We ran HSE on the (100) surface of AgAlS2 (Pna21) (13.2 Å film) and found that its theoretical lowest direct bandgap is 2.894 eV. In the lab, bulk AgAlS2 (I-42d) shows a band gap of 3.13 eV (single crystal, room-temperature gap).
We ran r²SCAN on the (100) surface of Ta3Pd (Cmmm) (3.4 Å film) and found that its density of electronic states g(E) within roughly 0.2 eV on either side of the Fermi level is 1.073 states/eV per atom.
When a sheet of W2Mo3S9Se (Cm) (2 layers) is calculated with HSE06+D3(BJ), the m_e* is 0.36 mₑ.
We ran HSE on a neutral O vacancy (next to 2 Al, 1 Ga and 1 Mg) in MgZnGa2Al2O8 (Imm2) (28-atom cell, from the pure elements) (remark: doubtful: it includes the strain energy of another functional's geometry) and found that its defect formation enthalpy ΔH_f is 6.33 eV.